SrCu9Si4 (strontium copper silicide) (I4/mcm) by r²SCAN -> atomic volume 13.5 A^3/atom; vs observed: volume 13.78 Å³/atom (diffraction)